Simulation summary

Crystal; Space group; System; Functional; Remark; Result; observed
BiVTe4; P-6m2; -; DFT (r2SCAN); -; net spin moment 0.18 μ_B/atom; -
Pb3TeO6; Cmcm; -; DFT (r2SCAN); -; electron effective mass m* 0.54 m_e; -
NiSn; Pm-3m; -; SCAN; -; calculated VBM–CBM gap 0.00 eV; -
SrPbSn2O6; Pmm2; -; PBE+D3(BJ); -; electron effective mass m* 0.22 m_e; -
antiperovskite Ca3SnO; Pm-3m; -; SevenNet-0+D3(BJ) (machine-learned potential); -; enthalpy of formation -1.78 eV atom⁻¹; -
TiSiO4; Cmmm; +1% biaxial strain in the (010) plane; DFT (LDA); -; harmonic mean of the directional hole effective masses 1.883 m_e; -
Li2TaPO6; R3; -; SevenNet-0 (machine-learned potential); without LO-TO splitting; maximum zone-center phonon frequency (no LO-TO splitting) 938 cm⁻¹; -
InAl5As6; P3m1; -; MACE-MPA-0+D3(BJ) (machine-learned potential); -; volume per atom 23.7 Å³/atom; -
MgMnTe2; P-3m1; -; PBE+U; not the ground state; net spin moment 1.25 μ_B/atom; -
ordered ZnS0.5Te0.5; P3m1; -; DFT (r2SCAN); -; calculated VBM–CBM gap 0.88 eV; ZnS0.5Te0.5 (alloy): band gap = 2.36 eV
NaYGe2O6; P4/mmm; at 4 GPa; PET-OMat-S (machine-learned potential); -; volume per atom 10.5 Å³/atom; -
VMoN2; P4/mmm; at 3 GPa; revTPSS; doubtful; "average electron speed at the Fermi level 3.887 10⁵ m/s; maximum local spin moment 0.859 μB"; -
Ga3PAs2; Cm; -1% uniaxial strain along [010]; DFT (PBE); -; volume per atom 22.6 Å³/atom; -
Cu2Al2SbPCl2; C2; -0.8% biaxial strain in the (100) plane; PET-OMat-S (machine-learned potential); -; "total energy per atom referenced to zero strain 0.727 meV/atom; mean biaxial stress (tension positive) -0.582 GPa"; -
ordered Cd0.5Mg0.5Br2; -; 2D sheet; hybrid DFT (HSE06); -; electron affinity (EA) 3.46 eV; -
TiSi3O8; P2/m; -; DFT (PBEsol); -; electron effective mass m* 1.09 m_e; -
BN; F-43m; -; PBE+D3(BJ); -; electron effective mass m* 0.38 m_e; -
ordered In0.5Ga0.5Se0.5Te0.5; Fmmm; -; PET-OMAD-S (machine-learned potential); -; frequency of the lowest Γ-point optical mode (negative values denote imaginary frequencies) -30.67 cm⁻¹; -
ordered In0.5Al0.5N; P4/mmm; -; DFT (PBEsol); -; "density ρ 6.580 g/cm3; mean nearest-neighbour distance 2.204 angstrom; a-axis length 3.118 angstrom; lattice parameter c 4.409 angstrom; average distance from the In site to its 6 nearest neighbors 2.205 angstrom"; -
GaAlN2; P3m1; -; HSE06@PBE; -; calculated minimum direct band gap 3.721 eV; -
SiO2; Cmce; -; non-SCC DFTB (tight binding); -; volume per atom 16.5 Å³/atom; SiO2 (P3221): volume = 12.57 Å³/atom (diffraction)
Co9Cu; Amm2; -; r²SCAN+rVV10; doubtful: it includes the strain energy of another functional's geometry; enthalpy of formation 0.04 eV atom⁻¹; -
ordered NaTa0.5Nb0.5O3; P4/mmm; at 12 GPa; DFT (PBEsol); -; volume per atom 11.7 Å³/atom; -
ZrTaWSi6; P2; -; DFT (PBEsol); -; "shortest bond length from W to its first coordination sphere 2.565 angstrom; first-shell W bond distance (max.) 2.822 angstrom"; -
ordered ZnGe0.5Si0.5N2; Pc; -; SevenNet-0 (machine-learned potential); without LO-TO splitting; maximum zone-center phonon frequency (no LO-TO splitting) 816 cm⁻¹; -
YScAl2O6; P-3m1; -; DFT (r2SCAN); -; "density ρ 4.264 g/cm3; mean nearest-neighbour distance 1.921 angstrom; a-axis length 3.334 angstrom; lattice parameter c 11.48 angstrom; average distance from the Sc site to its 6 nearest neighbors 2.153 angstrom"; -
ordered Zr0.25Ti0.75Si; Pm; -; PBE+D2; -; calculated VBM–CBM gap 0.00 eV; -
Li2TaNbO6; P4/m; -; PET-OMat-S (machine-learned potential); -; volume per atom 11.7 Å³/atom; -
Ge2C; P-3m1; -; DFT (r2SCAN); -; frequency of the lowest Γ-point optical mode (negative values denote imaginary frequencies) 69.73 cm⁻¹; -
ordered Zr0.5Ti0.5S2; P4/nbm; started as Pban; DFT (PBE); -; "density ρ 3.732 g/cm3; mean nearest-neighbour distance 2.397 angstrom; a-axis length 6.297 angstrom; lattice parameter c 6.000 angstrom; minimum Ti–neighbor distance d_min 2.339 angstrom"; -
Fe2CoPd; Cmmm; -; DFT (PBE); -; net spin moment 1.86 μ_B/atom; -
WZ InP; -; -; GFN1-xTB (tight binding); -; volume per atom 26.7 Å³/atom; InP (F-43m): volume = 25.03 Å³/atom (diffraction)